Computed values

Fe2O3·2H2O (space group C2); r²SCAN+U+rVV10; max. atomic moment 3.68 Bohr magnetons; magnetization 0.00 T; E(lowest non-FM order) − E(FM) -283 meV per magnetic atom
sodium lithium tantalum oxide (Na2LiTaO4) (space group C2/c); DFT-PBE; D_calc 5.43 g cm⁻³; E_hull (compound itself excluded from the hull) 1 meV/atom; E_coh 5.41 eV per atom
ZrGeTe4 (space group Cmc21); r²SCAN+D4; work function difference ΔΦ between the two faces of a free-standing layer 0.00 eV
sodium thallium selenide (NaTlSe2) (space group I4/mcm); PBEsol, Reuss's bound at 300 K; PBEsol Reuss bulk modulus KR at 300 K 22.4 GPa
intermetallic TiV6Os (space group Pm-3); DFT-r2SCAN; formation enthalpy -0.13 eV per atom
cubic Laves phase ScFe2, double counting: fixed, kelvin: 600; PBEsol+DMFT at 600 K with a fixed double counting; relative DMFT spectral weight of the magnetic ions at the poorer gap edge (taken as 0 for no gap or a gap set by a wide band) 0.0 %
intermetallic KCu6Sn2 (space group P4/mmm); DFT-r2SCAN; formation enthalpy 0.01 eV per atom
CrNiAs (space group P4/nmm); DFT-PBE; formation enthalpy -0.19 eV per atom
strontium manganese oxide (Sr3Mn2O7) (space group I4/mmm); DFT-PBE; cell volume per atom 12.3 Å3/atom
LaBiFe2O6 (space group R3); DFT-HSE06; calculated smallest direct band-gap energy Eg,dir 3.39 eV [experimental value: LaBiFe2O6 (orthorhombic perovskite, Pnma): band gap 2.17 eV (ceramic, UV-Vis-NIR diffuse reflectance)]
lutetium mercury nitride (Lu3HgN) (space group Pm-3m); DFT-PBE; net magnetic moment μ 0.00 μ_B/atom
LuB3O6 (space group P21); DFT-r2SCAN; D_calc 6.09 g cm⁻³; E_coh 6.89 eV per atom
AgBSe2 (space group I-42d); DFT-PBE; calculated band gap 1.52 eV
BaCuSi2O6 (space group P4/mmm); r²SCAN+rVV10; bulk elastic modulus 95 GPa
rubidium lithium scandium fluoride (Rb2LiScF6) (space group Fm-3m); diffusion Monte Carlo on cohesion (with LDA's fixed nodes); E_coh (DMC) 4.86 eV per atom
sodium lanthanum titanium oxide (NaLaTiO4) (space group I4mm); DFT-HSE06; calculated band gap 3.89 eV